DFT results

compound & symmetry & method & cell volume per atom [A^3/atom] & experiment \\
\hline
LaAgO2 & R-3m & DFT (PBEsol) & 15.1 & - \\
TiGdGe & I4/mmm & DFT (PBEsol) & 20.7 & volume 21.17 Å³/atom (diffraction) \\